First-principles data

- Nd2O2Se (P-3m1), at 600 K: r2SCAN lattice thermal conductivity 6.2 W/(m K), isotopically pure lattice thermal conductivity 6.3 W/(m K), lattice thermal conductivity in 100 nm grains 4.6 W/(m K), lattice thermal diffusivity 3.0 mm²/s, isochoric heat capacity 2.05 MJ/(m³ K), heat capacity weighted anharmonic linewidth percent of frequency 3.0
- MgMnIn4Se8 (R3m), at 300 K: r²SCAN+rVV10 lattice thermal conductivity 2.9 W/(m K), isotopically pure lattice thermal conductivity 2.9 W/(m K), lattice thermal conductivity in 100 nm grains 1.5 W/(m K), lattice thermal diffusivity 1.9 mm²/s, isochoric heat capacity 1.55 MJ/(m³ K), heat capacity weighted anharmonic linewidth percent of frequency 3.0
- Li₂BeSiS₄ (I-4), for T = 300 K: r2SCAN lattice thermal conductivity (a) 15 W/(m K), lattice thermal conductivity (b) 15 W/(m K), lattice thermal conductivity (c) 17 W/(m K)
- CuInW2O8 (C2/c), at 600 K: r2SCAN lattice thermal conductivity (a) 1.7 W/(m K), lattice thermal conductivity (b) 1.3 W/(m K), lattice thermal conductivity (c) 2.6 W/(m K)
- Sr₂AgF₈ (Immm), for T = 300 K: r2SCAN lattice thermal conductivity 1.7 W/(m K), isotopically pure lattice thermal conductivity 1.7 W/(m K), lattice thermal conductivity in 100 nm grains 1.5 W/(m K), lattice thermal diffusivity 0.60 mm²/s, isochoric heat capacity 2.77 MJ/(m³ K), heat capacity weighted anharmonic linewidth percent of frequency 5.7
- Sc2S3-type Lu₂Se₃, for T = 600 K: r²SCAN+rVV10 lattice thermal conductivity 1.6 W/(m K), isotopically pure lattice thermal conductivity 1.6 W/(m K), lattice thermal conductivity in 100 nm grains 1.1 W/(m K), lattice thermal diffusivity 1.0 mm²/s, isochoric heat capacity 1.55 MJ/(m³ K), heat capacity weighted anharmonic linewidth percent of frequency 2.4
- BaPdWO₆ (P312), for T = 300 K: r2SCAN lattice thermal conductivity 3.8 W/(m K), isotopically pure lattice thermal conductivity 3.8 W/(m K), lattice thermal conductivity in 100 nm grains 2.9 W/(m K), lattice thermal diffusivity 1.8 mm²/s, isochoric heat capacity 2.08 MJ/(m³ K), heat capacity weighted anharmonic linewidth percent of frequency 1.6
- EuSnF7 (P21), at 300 K: r2SCAN lattice thermal conductivity 0.93 W/(m K), isotopically pure lattice thermal conductivity 0.93 W/(m K), lattice thermal conductivity in 100 nm grains 0.91 W/(m K), lattice thermal diffusivity 0.41 mm²/s, isochoric heat capacity 2.27 MJ/(m³ K), heat capacity weighted anharmonic linewidth percent of frequency 7.2
- Gd₃AuO₆ (P-1), for T = 300 K: r2SCAN lattice thermal conductivity (a) 6.6 W/(m K), lattice thermal conductivity (b) 7.0 W/(m K), lattice thermal conductivity (c) 5.5 W/(m K)
- SrGa₂Te₂Se₂ (Cccm), for T = 600 K: r²SCAN+rVV10 lattice thermal conductivity 0.82 W/(m K), isotopically pure lattice thermal conductivity 0.83 W/(m K), lattice thermal conductivity in 100 nm grains 0.70 W/(m K), lattice thermal diffusivity 0.60 mm²/s, isochoric heat capacity 1.37 MJ/(m³ K), heat capacity weighted anharmonic linewidth percent of frequency 4.1
- Nb2NiSe2S4 (C2/m), at 300 K: r²SCAN+rVV10 lattice thermal conductivity (a) 2.5 W/(m K), lattice thermal conductivity (b) 30 W/(m K), lattice thermal conductivity (c) 12 W/(m K)
- Sn₂WO₅ (P2₁/c), for T = 300 K: r²SCAN+rVV10 lattice thermal conductivity 1.2 W/(m K), isotopically pure lattice thermal conductivity 1.2 W/(m K), lattice thermal conductivity in 100 nm grains 0.99 W/(m K), lattice thermal diffusivity 0.58 mm²/s, isochoric heat capacity 2.00 MJ/(m³ K), heat capacity weighted anharmonic linewidth percent of frequency 3.5
- Cu₂MnAlSe₄ (I-4), for T = 300 K: r2SCAN (remark: metallic, and in good metals electrons carry most of the heat; the lattice part leaves out scattering by electrons, so may be too high) lattice thermal conductivity (a) 6.8 W/(m K), lattice thermal conductivity (b) 6.8 W/(m K), lattice thermal conductivity (c) 7.3 W/(m K)
- ordered Hf₀.₅Zr₀.₅O₂ (Cmmm), for T = 300 K: r2SCAN lattice thermal conductivity 20 W/(m K), isotopically pure lattice thermal conductivity 20 W/(m K), lattice thermal conductivity in 100 nm grains 12 W/(m K), lattice thermal diffusivity 7.9 mm²/s, isochoric heat capacity 2.52 MJ/(m³ K), heat capacity weighted anharmonic linewidth percent of frequency 1.7
- NbVO₄ (C2/m), for T = 600 K: r²SCAN+U lattice thermal conductivity 6.4 W/(m K), isotopically pure lattice thermal conductivity 6.4 W/(m K), lattice thermal conductivity in 100 nm grains 4.9 W/(m K), lattice thermal diffusivity 2.2 mm²/s, isochoric heat capacity 2.97 MJ/(m³ K), heat capacity weighted anharmonic linewidth percent of frequency 3.3
- CuMnSbS₄ (Imma), for T = 600 K: r2SCAN (remark: metallic, and in good metals electrons carry most of the heat; the lattice part leaves out scattering by electrons, so may be too high) lattice thermal conductivity 1.9 W/(m K), isotopically pure lattice thermal conductivity 1.9 W/(m K), lattice thermal conductivity in 100 nm grains 1.4 W/(m K), lattice thermal diffusivity 0.93 mm²/s, isochoric heat capacity 2.07 MJ/(m³ K), heat capacity weighted anharmonic linewidth percent of frequency 8.0
- LaYSe3 (Pnma), at 600 K: r²SCAN+rVV10 lattice thermal conductivity (a) 1.1 W/(m K), lattice thermal conductivity (b) 1.7 W/(m K), lattice thermal conductivity (c) 0.89 W/(m K)
- Ba3Si2As4 (C2/c), at 600 K: r²SCAN+rVV10 lattice thermal conductivity (a) 0.78 W/(m K), lattice thermal conductivity (b) 0.68 W/(m K), lattice thermal conductivity (c) 0.69 W/(m K)
- BaVS3 (Cc), at 300 K: r2SCAN lattice thermal conductivity (a) 0.86 W/(m K), lattice thermal conductivity (b) 0.83 W/(m K), lattice thermal conductivity (c) 1.8 W/(m K)
- Chevrel-phase Mo₃S₄, for T = 300 K: r2SCAN lattice thermal conductivity (a) 5.6 W/(m K), lattice thermal conductivity (b) 5.6 W/(m K), lattice thermal conductivity (c) 5.7 W/(m K)
- BaLa₂O₄ (Fd-3m), for T = 300 K: r2SCAN lattice thermal conductivity 7.0 W/(m K), isotopically pure lattice thermal conductivity 7.1 W/(m K), lattice thermal conductivity in 100 nm grains 3.8 W/(m K), lattice thermal diffusivity 4.0 mm²/s, isochoric heat capacity 1.78 MJ/(m³ K), heat capacity weighted anharmonic linewidth percent of frequency 2.9
- MgIn₂N₂ (R-3m), for T = 300 K: r2SCAN lattice thermal conductivity (a) 9.9 W/(m K), lattice thermal conductivity (b) 9.9 W/(m K), lattice thermal conductivity (c) 9.2 W/(m K)
- Al₂CrS₄ (I-4), for T = 300 K: r2SCAN lattice thermal conductivity (a) 6.7 W/(m K), lattice thermal conductivity (b) 6.7 W/(m K), lattice thermal conductivity (c) 6.5 W/(m K)
- Er(SeO3)F (P21/c), at 600 K: r2SCAN lattice thermal conductivity 1.6 W/(m K), isotopically pure lattice thermal conductivity 1.6 W/(m K), lattice thermal conductivity in 100 nm grains 1.4 W/(m K), lattice thermal diffusivity 0.56 mm²/s, isochoric heat capacity 2.94 MJ/(m³ K), heat capacity weighted anharmonic linewidth percent of frequency 4.9
- HfNI (R-3m), for T = 300 K: r²SCAN+rVV10 lattice thermal conductivity 14 W/(m K), isotopically pure lattice thermal conductivity 14 W/(m K), lattice thermal conductivity in 100 nm grains 8.1 W/(m K), lattice thermal diffusivity 8.0 mm²/s, isochoric heat capacity 1.70 MJ/(m³ K), heat capacity weighted anharmonic linewidth percent of frequency 0.86
- CuGaTeS (Cc), for T = 600 K: r2SCAN lattice thermal conductivity 3.6 W/(m K), isotopically pure lattice thermal conductivity 3.6 W/(m K), lattice thermal conductivity in 100 nm grains 2.0 W/(m K), lattice thermal diffusivity 2.0 mm²/s, isochoric heat capacity 1.80 MJ/(m³ K), heat capacity weighted anharmonic linewidth percent of frequency 5.0
- HfV2F8 (C2/m), at 300 K: r²SCAN+U lattice thermal conductivity 4.9 W/(m K), isotopically pure lattice thermal conductivity 4.9 W/(m K), lattice thermal conductivity in 100 nm grains 3.7 W/(m K), lattice thermal diffusivity 1.9 mm²/s, isochoric heat capacity 2.64 MJ/(m³ K), heat capacity weighted anharmonic linewidth percent of frequency 2.8
- BaFe₄O₇ (P6₃/m), for T = 600 K: r²SCAN+U lattice thermal conductivity (a) 2.4 W/(m K), lattice thermal conductivity (b) 2.4 W/(m K), lattice thermal conductivity (c) 2.1 W/(m K)
- Ba₂CaUO₆ (P2₁/c), for T = 300 K: r2SCAN lattice thermal conductivity (a) 1.6 W/(m K), lattice thermal conductivity (b) 1.6 W/(m K), lattice thermal conductivity (c) 1.4 W/(m K)
- γ-Y₂Si₂O₇, for T = 300 K: r2SCAN lattice thermal conductivity 5.8 W/(m K), isotopically pure lattice thermal conductivity 5.8 W/(m K), lattice thermal conductivity in 100 nm grains 4.0 W/(m K), lattice thermal diffusivity 2.6 mm²/s, isochoric heat capacity 2.20 MJ/(m³ K), heat capacity weighted anharmonic linewidth percent of frequency 1.8 [measured: Y2Si2O7 (C2/m): thermal conductivity = 5.4 W/(m K) (295 K)]
- Hf₂TiPt₄Sb₄ (I-42m), for T = 600 K: r2SCAN lattice thermal conductivity 4.9 W/(m K), isotopically pure lattice thermal conductivity 5.0 W/(m K), lattice thermal conductivity in 100 nm grains 2.9 W/(m K), lattice thermal diffusivity 2.7 mm²/s, isochoric heat capacity 1.83 MJ/(m³ K), heat capacity weighted anharmonic linewidth percent of frequency 1.0
- Ca₆Sn₂NF (Fm-3m), for T = 600 K: r2SCAN lattice thermal conductivity 1.7 W/(m K), isotopically pure lattice thermal conductivity 1.7 W/(m K), lattice thermal conductivity in 100 nm grains 1.5 W/(m K), lattice thermal diffusivity 0.98 mm²/s, isochoric heat capacity 1.73 MJ/(m³ K), heat capacity weighted anharmonic linewidth percent of frequency 7.5